Simulation summary

At the r2SCAN level, a (100) slab of MnV₁₀ [C2/m] (20.6 Å film) shows a mean distance to the nearest neighbour of 2.468 Å, a distance between the film's outermost nuclei of 19.57 Å and a shortest distance between two atoms of 2.300 Å. At the r2SCAN level, a neutral silver-on-indium antisite (Ag(In)) (site 3 of 5) in SnIn₅Ag₃ [Cm] (27-atom cell) shows a density of states within about 0.4 eV of the Fermi level of 0.377 states/eV per atom. According to r2SCAN, a (100) slab of Mn₄UP₂ [P4₂/mnm] (10.4 Å film) (remark: doubtful: the cells may be in different spin or electronic states, so their differences needn't come from the stated change) has a work function of 4.54 eV. According to HSE06, the (10-10) surface of Sc3Ga4Ge2 [P-62m] (5.9 Å film) has a work function of 3.49 eV. At the HSE06 level, HfBa₂Se₄ [I4/mmm] shows a calculated band gap of 1.17 eV. At the HISS+SOC level, a (100) slab of Ga₂CaSiN₄ [I-42m] (7.4 Å film) shows an electron affinity of 4.78 eV. According to rVV10, an ultrathin sheet of SnGeO₃ [R-3] (1 layer) has a calculated smallest direct gap of 3.434 eV. According to SOGGA, a (110) slab of zircon-type CrPrO₄ (7.7 Å film) (remark: doubtful: the cell may not be fully relaxed) has a work function of 4.48 eV. At the SevenNet-0 (machine-learned potential) level, ordered Bi₂Se₀.₅Te₂.₅ [C2/m] shows a volume of 36.3 Å³ per atom. According to r2SCAN, a substitutional tellurium impurity at the phosphorus site (Te(P)) (site 2 of 3) in In₆N₂P₃Sb [Pm] (1 in 6) has a lattice constant a of 5.740 Å, a lattice constant b of 4.083 Å, a lattice constant c of 12.27 Å, a mean distance from the doped site to its 4 nearest neighbours of 2.835 Å and a change in volume per atom of 3.531 %. At the rev-vdW-DF2 level, an ultrathin sheet of HfTe₂ [R-3m] (1 layer) shows a density of states within about 0.2 eV of the Fermi level of 0.299 states/eV per atom. At the r2SCAN level, InCu₂Pd₂ [C2/m] shows a lattice constant a of 8.537 Å, a lattice constant b of 4.000 Å, a lattice constant c of 6.097 Å, a density of 10.29 g/cm³, a mean distance to the nearest neighbour of 2.622 Å and a mean distance from In to its 12 nearest neighbours of 2.766 Å. According to HSE06, a (11-20) slab of PbKP [P6₃mc] (6.2 Å film) has a calculated band gap of 0.90 eV. At the vdW-DF3-opt2 level, ordered CdS₀.₅Se₀.₅ [Cm] shows a calculated widest gap near the Fermi level of 0.608 eV and a calculated gap between filled and empty levels of 0.608 eV. At the HSE06 level, a substitutional indium impurity at the strontium site (In(Sr)) (4-fold site) in HfSrO₃ [Cmcm] (1 in 8) (remark: doubtful: it includes the strain energy of another functional's geometry) shows a substitution energy of 5.45 eV. According to r2SCAN+SOC, a (010) slab of Sn₄Pd₂La₃ [C2/m] (9.4 Å film) has a density of states within about 0.2 eV of the Fermi level of 0.574 states/eV per atom. Experimentally, SrSiO3 (C2/c) has a formation enthalpy of -3.386 eV/atom (298 K, Kubaschewski's thermochemical tables). At the HSE06 level, SrSiO3 [P-1] (remark: doubtful: it includes the strain energy of another functional's geometry) shows a formation energy of -3.15 eV per atom. According to HSE06, a (100) slab of SnIrSe [P2₁/c] (11.8 Å film) has a calculated band gap of 0.51 eV. At the HSE06 level, SrMg2AuGa [I4mm] (remark: doubtful: it includes the strain energy of another functional's geometry) shows a formation energy of -0.46 eV per atom. According to PBEsol, ordered AgAlS₀.₅Te₁.₅ [C2] has a formation energy of -0.39 eV per atom. At the HSE06 level, TlRb₅Cl₂Br₄ [Cm] shows a formation energy of -1.82 eV per atom. According to PET-OMat-S (machine-learned potential), ZrNbCAs [P-3m1] has a volume of 15.5 Å³ per atom. At the HISS level, a (100) slab of CoScC₂ [P4/nmm] (15.0 Å film) shows a calculated band gap of 0.00 eV. At the HISS level, a (010) slab of Zn₂SiF₈ [C2/m] (9.7 Å film) shows an electron affinity of 3.70 eV.